[GFN1-xTB (tight binding)] 4H-silicon carbide, ε_biax = -2.4% in the (0001) plane: conduction-band effective mass = 0.53 mₑ; vs expt.: unstrained SiC (4H, P63mc): electron mass = 0.36 m_e (300 K)
[DFT-PBE] GeSi in P3m1: bulk elastic modulus = 75 GPa
[DFT-PBEsol] α-lithium aluminum oxide in R-3m, ε_biax = +1.2% in the (0001) plane: V/N = 8.2 A^3/atom; vs expt.: unstrained LiAlO2 (P41212): volume = 10.52 Å³/atom (diffraction)
[vdW-DF-C09] AuKNa2O2 in Imm2 (remark: doubtful: the gap is so narrow that the bands may be crossed or inverted): calculated bandgap energy = 0.08 eV